Simulation summary

Task: estimate the PBE+D3(BJ) result for HfVS4 (space group P-6m2).
Answer: density of states within about 0.2 eV of the Fermi energy 0.307 states/eV per atom, spin polarization P close to the Fermi level -52.53 % and maximum local spin moment 0.817 μ_B

Task: estimate the DFT-PBE result for MgSiN₂ (space group P3m1, trigonal) (+0.5% biaxial strain in the (0001) plane).
Answer: average volume per atom 11.2 Å³/atom

Task: estimate the GFN1-xTB (tight binding) result for SnSi₂Ge₃ (space group Imm2, orthorhombic) (+1.2% biaxial strain in the (001) plane).
Answer: lowest Γ-point phonon frequency excluding acoustic modes (imaginary reported as negative) 53.92 cm⁻¹

Q: What does DFT-PBEsol give for SrSc2ZrO6 (space group R32) (remark: without LO-TO splitting)?
A: The highest Γ-point phonon frequency is 725 cm⁻¹.

Q: What does DFT-PBEsol give for scandium gallium oxide (ScGaO₃) (space group R32, rhombohedral)?
A: The calculated Eg (direct) is 3.945 eV.

Q: What does DFT-PBE give for ordered Al₀.₅InGa₀.₅O₃ (space group R3, rhombohedral) (on the lattice of ScIn2GaO6)?
A: The lowest Γ-point phonon frequency excluding acoustic modes (imaginary reported as negative) is 103.8 cm⁻¹.

Task: estimate the EAM (force field) result for FeCoAu (space group Pmm2).
Answer: modulus of rigidity (Hill average) 43.69 GPa and E_Hill 120.0 GPa

Q: What does DFT-PBE give for TiSiO₄ (space group I4₁md, tetragonal)?
A: The electron effective mass m* is 2.00 m_e.

Q: What does PBE+rVV10L give for SnC (space group P63mc) (at 12 GPa)?
A: The calculated energy gap is 1.28 eV.

Q: What does PET-OMAD-S (machine-learned potential) give for 4H-ZnS (space group P63mc) (remark: without LO-TO splitting)?
A: The highest Γ-point phonon frequency is 336 cm⁻¹.
Experiment gives ZnS (F-43m) a highest zone-centre phonon of 277.5 cm⁻¹ (16 K, Raman scattering).

Q: What does DFT (LDA) give for a freestanding sheet of ordered GeS₀.₅Se₀.₅ (+1% biaxial strain in its plane)?
A: The lowest Γ-point phonon frequency excluding acoustic modes (imaginary reported as negative) is 74.44 cm⁻¹.

Q: What does PET-OMat-S (machine-learned potential) give for AlCrCSi (space group R3m, rhombohedral) (at 6 GPa)?
A: The average volume per atom is 11.0 Å³/atom.

Q: What does DFT-PBE give for a freestanding sheet of lead tin oxide (Pb₅SnO₆)?
A: The hole effective mass mh* harmonically averaged over directions is 6.615 m_e and the average two-dimensional elastic modulus E2D is 17.49 N/m.

Q: What does r2SCAN+rVV10 give for CdZrO₂Br₂ (space group P4mm, tetragonal) (at 1 GPa) (remark: doubtful)?
A: The hole effective mass mh* harmonically averaged over directions is 1.559 m_e.

Task: estimate the DFT-r2SCAN result for W5Mo2N7 (space group P-6m2) (at 6 GPa).
Answer: average volume per atom 10.1 Å³/atom

Q: What does r2SCAN+D3(BJ) give for Ca2ScTaO6 (space group P4/mmm) (remark: doubtful)?
A: The hole effective mass mh* harmonically averaged over directions is 0.747 m_e.

Q: What does TPSS give for Ti₂Si₃C₅ (space group R3m, rhombohedral) (+1.6% uniaxial strain along [1-100])?
A: The calculated Eg (direct) is 1.055 eV.

Q: What does DFT-PBE give for a freestanding sheet of bismuth indium selenide (BiInSe₃) (+3.6% uniaxial strain in its plane, at right angles to a shortest lattice vector, other dimensions held)?
A: The elastic strain energy is 7.247 meV atom⁻¹ and the uniaxial stress (tension positive) is 2.191 N/m.

Q: What does DFT (LDA) give for Ge₂SbAuTe₅ (space group P3m1, trigonal)?
A: The density of states within about 0.2 eV of the Fermi energy is 0.626 states/eV per atom.

Task: estimate the SevenNet-0 (machine-learned potential) result for hafnium tungsten titanium oxide (HfWTi₂O₈) (space group Pm, monoclinic) (remark: without LO-TO splitting).
Answer: highest Γ-point phonon frequency 689 cm⁻¹

Task: estimate the DFT-PBE result for nickel hydride (Ni₂H) (space group R-3m, rhombohedral) (spins ferromagnetic).
Answer: unit-cell edge length a 2.562 angstrom, unit cell dimension c 12.56 angstrom, density ρ 8.260 g/cc and mean distance to the closest neighbouring atom 1.831 angstrom

Task: estimate the DFT-PBEsol result for PtAg (space group P63/mmc) (on the lattice of CoAg).
Answer: ⟨vF⟩ 9.114 10⁵ m/s

Q: What does PBE+U give for lithium vanadium cadmium oxide (LiV₄Cd₃O₁₂) (space group R-3, rhombohedral)?
A: The unit-cell edge length a is 10.74 angstrom and the unit cell dimension c is 6.641 angstrom.

Task: estimate the DFT (LDA) result for A-type Y₂O₃ (+4.5% shear strain between [11-20] and [0001]).
Answer: elastic strain energy 7.933 meV atom⁻¹ and tangential stress 4.388 GPa

Q: What does DFT-PBE give for nickel platinum silicide (Ni₄Pt₂Si₃) (space group Amm2, orthorhombic)?
A: The largest Pt–ligand distance in the first coordination shell is 2.432 angstrom.

Q: What does DFT-PBE give for Ba4HgSnS6 (space group P-3m1)?
A: The average volume per atom is 29.7 Å³/atom.

Q: What does DFT-PBEsol give for the Co-Ga compound CoGa₃ (space group P4₂/mnm, tetragonal) (-1% uniaxial strain along [001])?
A: The average volume per atom is 15.0 Å³/atom.
When unstrained CoGa3 (P42/mnm) is measured, the volume is 15.33 Å³/atom (diffraction).

Task: estimate the PBE+D3(BJ) result for Al2InGa3As6 (space group P31m) (-0.8% biaxial strain in the (0001) plane).
Answer: hole effective mass mh* harmonically averaged over directions 0.136 m_e

Task: estimate the MACE-MPA-0 (machine-learned potential) result for PdNi3Ge4 (space group P21/m).
Answer: bulk elastic modulus 120 GPa

Q: What does DFT-PBEsol give for SnSiO4 (space group I-4) (+1% biaxial strain in the (110) plane, other dimensions held)?
A: The elastic strain energy is 0.150 meV atom⁻¹ and the avg. in-plane stress (+ = tension) is 0.464 GPa.

Task: estimate the DFT-PBEsol result for Cs₂CO₃ (space group P6₃/mcm, hexagonal).
Answer: electron effective mass m* 0.58 m_e

Q: What does PET-OMat-S (machine-learned potential) give for L12 Fe₃Ga (space group Pm-3m, cubic)?
A: The lowest Γ-point phonon frequency excluding acoustic modes (imaginary reported as negative) is 180.9 cm⁻¹.